* PbSTe (space group No. 186): DFT (LDA) volume 26 Å³ per atom
* Y2In2S (space group R-3m): DFT-PBEsol volume 26 Å³ per atom
* beta-GaS, uniaxial strain ∥ [11-20]: +1%: rVV10 volume 22 Å³ per atom; vs measured: unstrained GaS (P63/mmc): volume = 21.57 Å³/atom (diffraction)
* Hf3SnO8 (space group No. 71): PET-OMat-S+D3(BJ) (machine-learned potential) volume 13 Å³ per atom
* Pb2Sn2HgSe5 (space group No. 8): DFT-HSE06 volume 29 Å³ per atom
* Sr2SiO4 (space group No. 139): DFT-PBEsol volume 12 Å³ per atom
* MnCo4Ga3 (space group No. 166), under biaxial strain of -2.4% in the (0001) plane: DFT-r2SCAN volume 11 Å³ per atom
* NaLiRaSnSe4 (space group I-4): PET-MAD-S 1.6 (machine-learned potential) volume 30 Å³ per atom